BiNaO₆Sr₃ (R3̄c), +1.2% uniaxial deformation along [11̄00] | PBE | lattice constant a 10.16 Å | lattice constant c 11.87 Å | density 5.592 g/cm³ | mean distance to the nearest neighbour 2.272 Å | shortest distance from Na to its first shell of neighbours 2.469 Å | longest distance from Na to its first shell of neighbours 2.495 Å
AuCo₂Cu₃Sn₆ (P312) | PBEsol | lattice constant a 7.027 Å | lattice constant c 5.127 Å | density 9.223 g/cm³ | mean distance to the nearest neighbour 2.561 Å | shortest distance from Co to its first shell of neighbours 2.559 Å | longest distance from Co to its first shell of neighbours 2.630 Å
CoF₄Mn (Cmmm), -1.6% uniaxial deformation along [100] | PBEsol | lattice constant a 6.599 Å | lattice constant b 6.701 Å | lattice constant c 3.239 Å | density 4.402 g/cm³ | mean distance to the nearest neighbour 2.019 Å | shortest distance from F to its first shell of neighbours 1.973 Å
AgIn₄Ni₆Pd (Pmm2) | PBE | lattice constant a 4.432 Å | lattice constant b 5.185 Å | lattice constant c 8.868 Å | density 8.357 g/cm³ | mean distance to the nearest neighbour 2.569 Å | shortest distance from In to its first shell of neighbours 2.589 Å
AlAsO4 (I-4), -2% uniaxial strain along [001] | PBEsol | lattice constant a 5.161 Å | lattice constant c 7.413 Å | density 2.791 g/cm³ | mean distance to the nearest neighbour 1.706 Å | shortest distance from As to its first shell of neighbours 1.696 Å | longest distance from As to its first shell of neighbours 1.696 Å [experiment: unstrained AlAsO4 (alarsite, P3121): density 3.32 g/cm³]
Fe₃Li₂O₈Te (P6₃mc), +4.5% (0001) biaxial strain | PBE | lattice constant a 6.223 Å | lattice constant c 9.583 Å | density 4.515 g/cm³ | mean distance to the nearest neighbour 1.981 Å | shortest distance from O to its first shell of neighbours 1.858 Å | longest distance from O to its first shell of neighbours 2.183 Å
IrMn₃Mo₃Pt (Pm) | LDA | lattice constant a 5.337 Å | lattice constant b 4.212 Å | lattice constant c 5.355 Å | density 13.28 g/cm³ | mean distance to the nearest neighbour 2.525 Å | β of the conventional cell 119.3 °
AgCrO₂ (C2/m) | PBEsol | lattice constant a 4.983 Å | lattice constant b 2.965 Å | lattice constant c 6.431 Å | density 6.914 g/cm³ | mean distance to the nearest neighbour 2.003 Å | β of the conventional cell 104.1 ° [experiment: AgCrO2 (delafossite type, R-3m): density 6.63 g/cm³]
AlB₂GaN₆Sc₂ (Cm), -2% uniaxial deformation along [100] | PBE | lattice constant a 10.39 Å | lattice constant b 2.983 Å | lattice constant c 8.171 Å | density 3.884 g/cm³ | mean distance to the nearest neighbour 1.730 Å | shortest distance from Sc to its first shell of neighbours 2.034 Å
wurtzite-derived N₂SiZn | PBE | lattice constant a 5.283 Å | lattice constant b 6.310 Å | lattice constant c 5.072 Å | density 4.772 g/cm³ | mean distance to the nearest neighbour 1.828 Å | shortest distance from N to its first shell of neighbours 1.748 Å [experiment: a = 5.246, b = 6.28, c = 5.022 Å (powder XRD, on the paper's own axes)]
Al₃C₃Sc (P6₃/mmc) | r2SCAN | lattice constant a 3.346 Å | lattice constant c 16.72 Å | density 3.317 g/cm³ | mean distance to the nearest neighbour 2.060 Å [experiment: a = 3.355, c = 16.776 Å]
GaTa (Cmmm), -1.5% uniaxial strain along [010] | PBE | lattice constant a 3.640 Å | lattice constant b 4.355 Å | lattice constant c 4.208 Å | density 12.48 g/cm³ | mean distance to the nearest neighbour 2.782 Å | shortest distance from Ga to its first shell of neighbours 2.782 Å
Ruddlesden-Popper Sr2SnO4 (I4/mmm) | PBEsol | lattice constant a 4.054 Å | lattice constant c 12.55 Å | density 5.762 g/cm³ | mean distance to the nearest neighbour 2.138 Å | shortest distance from Sn to its first shell of neighbours 2.027 Å | longest distance from Sn to its first shell of neighbours 2.059 Å [experiment: a = 4.052, c = 12.58 Å (K2NiF4 type)]
ordered NbAs₀.₅P₀.₅ (Cm) | PBEsol | lattice constant a 11.92 Å | lattice constant b 3.383 Å | lattice constant c 10.12 Å | density 7.419 g/cm³ | mean distance to the nearest neighbour 2.537 Å | β of the conventional cell 106.3 °
Mg₂O₃Zn (P3̄m1), +0.8% uniaxial deformation along [11̄00] | r2SCAN | lattice constant a 3.005 Å | lattice constant c 7.292 Å | density 4.741 g/cm³ | mean distance to the nearest neighbour 2.100 Å | shortest distance from Zn to its first shell of neighbours 2.133 Å | longest distance from Zn to its first shell of neighbours 2.153 Å
ordered Sn₀.₂₅Ge₀.₅Si₀.₂₅ (Cm), R3m chemical order, 25% hetero-pairs | PBE | lattice constant a 13.87 Å | lattice constant b 4.193 Å | lattice constant c 7.260 Å | density 4.665 g/cm³ | mean distance to the nearest neighbour 2.498 Å